Calculated properties

HSE gives Cs2LiAlCl6 (Fm-3m, No. 225) an E_form of -1.9 eV per atom.
GGA-PBEsol gives LiPbPO4 (Cc, No. 9) an E_form of -2.1 eV per atom.
r²SCAN gives KSb2(PO4)(SO4)2 (P-1, No. 2) (remark: without LO-TO splitting) a maximum zone-center phonon frequency (no LO-TO splitting) of 1271 cm-1.
optB86b-vdW gives r-BN (R3m, No. 160) an E_form of -1.4 eV per atom. As measured, it has a formation enthalpy of -247.6 kJ/mol (r-BN (rhombohedral), 298 K, derived from measured w-BN to r-BN transformation enthalpy, transformation enthalpy calorimetry).
r²SCAN gives Tl2Pd3AuSe6 (P-3m1) a phonon-limited resistivity along the most conductive direction at 300 K of 504.20 μΩ cm.
GGA-PBE gives Nb4PN2Cl2 (R3m, No. 160) a ρ of 5.59 g/cm3, an energy above the convex hull of competing phases of 164 meV atom⁻¹, an energy of cohesion of 5.98 eV per atom and a density of states at the Fermi energy of 0.49 per eV per atom.
r2SCAN with independent particles and G0W0's gap gives NaLi2LaAs2 (P-3m1, No. 164) an IPA optical dielectric constant of 9.13.
r²SCAN predicts that Ni11P5 (P1, No. 1) has a total magnetic moment per atom of 0.0 μ_B/atom.
r2SCAN+D3 gives tetradymite-type Bi2TeSe2 an average Bi BEC of 5.69 e, a largest principal refractive index of 4.64 and a frequency of the lowest-lying optical mode of 42 cm-1.
r2SCAN+rVV10 predicts that HfTe6Cl6 (Pbcm) has a frequency of the lowest-lying optical mode of 27 cm-1 and a highest zone-centre vibrational frequency including the LO shift of 330 cm-1.
r²SCAN predicts that PtAu2Al6 (I4/mmm) has a ρ of 7.78 g/cm3, an energy above the convex hull of competing phases of 7 meV atom⁻¹, an energy of cohesion of 4.44 eV per atom and a density of states at the Fermi energy of 0.32 per eV per atom.
r2SCAN+rVV10 predicts that HgPt2Te2 (R-3m, No. 166) has a maximum plasma frequency over all directions of 6.02 eV and an average in-plane plasma frequency of 6.02 eV.
HSE predicts that Cs2Al2As2O7 (P-3m1, No. 164) has a V/N of 19 Å^3/atom.
r²SCAN gives SbF3 (C2, No. 5) an electronic part of the relative permittivity at the r²SCAN level of 2.58.
r²SCAN predicts that Ba(H2O2)2(O2) (C2/c, No. 15) (remark: without LO-TO splitting) has a maximum zone-center phonon frequency (no LO-TO splitting) of 2971 cm-1.
r2SCAN+rVV10 predicts that defect chalcopyrite HgGa2Se4 has a m_h* along the heaviest direction of 0.73 mₑ, a separation ΔE between the top valence band and the next lower band at the hole band edge of 0.00 eV, a smallest vertical gap to the next band up among states near the conduction band edge of 1.53 eV, a minimum energy spacing between the highest and second-highest valence bands near the band edge of 0.00 eV and a heavier-carrier mean m* of 0.70 mₑ.
rev-vdW-DF2 gives Ba2Cd (I4/mmm, No. 139) a total magnetic moment per atom of 0.0 μ_B/atom.
vdW-DF3-opt2 gives 2H-MoTe2 (P63/mmc, No. 194) an E_form of -0.3 eV per atom. In the lab, MoTe2 (P21/m) shows a formation enthalpy of -0.2902 eV/atom (powder, 298.15 K, quoted from O'Hare and Hope).
r²SCAN gives MoPN (Pmn21, No. 31) a ρ of 6.30 g/cm3 and an energy above the convex hull of competing phases of 97 meV atom⁻¹.
r2SCAN+rVV10 gives Cs2AgInP2 (Ibam, No. 72) a V/N of 31 Å^3/atom.
r2SCAN+rVV10 predicts that HgTiO2 (Pmmn) has an E_form of -2.4 eV per atom.
DD-r2SCANH with spin-orbit coupling predicts that CaMg2Sb2 (P-3m1, No. 164) has an E_g^dir − E_g (DD-r2SCANH) of 0.84 eV.
r2SCAN+rVV10 predicts that ZnICl (P31) has an E_form of -1.0 eV per atom.
r²SCAN predicts that Ta2O3Cl4 (Pnma) has a V/N of 24 Å^3/atom.
r2SCAN+rVV10 gives Ba2Pd2Hg (Immm, No. 71) a total magnetic moment per atom of 0.0 μ_B/atom.
r²SCAN predicts that NbC (P63/mmc, No. 194) has a minimum plasma energy over polarizations of 4.09 eV, an α_sol (flat surface) of 45 %, a quasi-static Q_LSPR (−ε_1/ε_2) at 633 nm of 0.00, a R(633 nm) of 53 %, a reflectance difference between polarizations at 633 nm of 24 points and an E_p,mid/E_p,max of the three principal plasma energies of 0.55.
r2SCAN+rVV10 predicts that anti-Ruddlesden–Popper Ba4As2O has a computed minimum direct band gap of 0.94 eV.
vdW-DF-cx gives BiAsO4 (I41/a, No. 88) an E_form of -1.4 eV per atom. Measurements on BiAsO4 (phase not stated) find a formation enthalpy of -795.21 kJ/mol, or -1.3736 eV/atom (298.15 K).
rev-vdW-DF2 predicts that Zr2NBr2 (P-3m1, No. 164) has a computed energy gap of 0.0 eV.
r²SCAN gives KAuTe2 (P4/mbm, No. 127) an electronic part of the relative permittivity at the r²SCAN level of 9.52.
GGA-PBEsol gives Rh4As (Cmmm, No. 65) (compare: mixture) a V_PBEsol of 14.63 Å^3/atom, an E_form at the PBEsol level of -0.084 eV per atom and a highest PBEsol on-site magnetic moment of 0.00 Bohr magnetons.
r2SCAN+rVV10 predicts that PdSi3As4 (I-42m, No. 121) has a total magnetic moment per atom of 0.0 μ_B/atom.